First-principles data

compound & space group & system & functional & remark & result & experiment \\
\hline
Hf3 N6 V1 Zr2 & P3m1, no. 156 & - & LDA & - & density of states within about 0.4 eV of the Fermi level 0.421 states/eV per atom & - \\
Ca3SiO & Imma & - & HSE & - & calculated smallest direct gap 0.615 eV & band gap = 0.87 eV (powder, diffuse reflectance) \\
As2 Bi4 S3 & P-3m1, no. 164 & - & r2SCAN+D3(BJ) & - & volume 26.3 Å³ per atom & - \\
Ag1 Al1 Sc4 Se8 & P-42m, no. 111 & uniaxial [100] strain of +2.4% & r²SCAN & - & calculated band gap 1.93 eV & - \\
Cs2Sr2PAs & P4mm & -2.25% biaxial strain in the (001) plane & GGA-PBEsol & - & calculated smallest direct gap 1.268 eV & - \\
CS2 & Pbcn & - & r2SCAN+D3(BJ) & doubtful & mean electron mass 1.38 electron masses & - \\
Cr1 F6 Mg1 Rb1 & P312, no. 149 & - & GGA-PBEsol & - & energy of formation -3.02 eV per atom & - \\
ordered Cd0.6Hg0.4S0.2Te0.8 & R3m, no. 160 & - & vdW-DF3-opt2 & - & volume 33.5 Å³ per atom & - \\
Ti2FeIr2CuGa2 & P-4m2 & - & AM05 & - & calculated band gap 0.00 eV & - \\
MgIr2Ga2 & P4/mbm & - & MACE-MPA-0 (machine-learned potential) & without LO-TO splitting & top optical phonon 245 cm⁻¹ & - \\
Hg2 Pb1 Te3 & P-3m1, no. 164 & - & GGA-PBEsol & - & volume 29.0 Å³ per atom & - \\
Ga5 In2 N7 & R3m, no. 160 & - & r²SCAN & - & hole mass (harmonic mean over directions) 0.427 m_e & - \\
L12 PdCu3 & Pm-3m, no. 221 & uniaxial [001] strain of -2% & GGA-PBEsol & - & density of states within about 0.2 eV of the Fermi level 0.378 states/eV per atom; mean Fermi velocity 6.957 10⁵ m/s; energy relative to the unstrained cell 1.521 meV/atom; uniaxial stress, positive in tension -1.796 GPa & - \\
Ba4Mg4AlGa3 & I4mm & -0.75% uniaxial strain along [110] & r²SCAN & - & volume 30.8 Å³ per atom & - \\
Au1 La1 O3 & Ama2, no. 40 & - & WC & doubtful: it includes the strain energy of another functional's geometry & energy of formation -1.94 eV per atom & - \\
ordered Ga0.625Al0.375Se0.875S0.125 & P3m1, no. 156 & pressure: 1.5 GPa & r2SCAN+D3(BJ) & - & volume 23.2 Å³ per atom & - \\
ordered Sc2S0.5Se2.5 & C2/m, no. 12 & uniaxial [100] strain of +0.8% & PET-OMAD-S (machine-learned potential) & - & energy relative to the unstrained cell 0.445 meV/atom; uniaxial stress, positive in tension 0.779 GPa & - \\
As2 Cu1 O6 & P-1, no. 2 & -2.4% [010] uniaxial strain, lateral dimensions fixed & CAM-B3LYP & - & net moment 0.11 μB per atom & - \\
ordered PtSSe0.5Te0.5 & P21/m, no. 11 & pressure: 1 GPa & rSCAN & - & density of states within about 0.4 eV of the Fermi level 0.225 states/eV per atom & - \\
CdI2-type NiO2 & - & uniaxial [1-100] strain of -1.6% & r2SCAN+D3(BJ) & - & calculated band gap 1.32 eV & - \\
Al1 Cl6 Sc1 & - & nanosheet, +0.75% in-plane biaxial strain & HSE & - & ionization potential 9.03 eV & - \\
ordered Bi2Te1.5S1.5 & Cm, no. 8 & - & LDA & - & mean electron mass 0.22 electron masses & - \\
Sr3Ag2Zn2P4 & P-3m1 & +2.4% biaxial strain in the (10-10) plane, other dimensions held & vdW-DF-cx & - & calculated band gap 0.00 eV & - \\
SrAl2HfO6 & R32 & - & LDA & - & energy of formation -3.47 eV per atom & - \\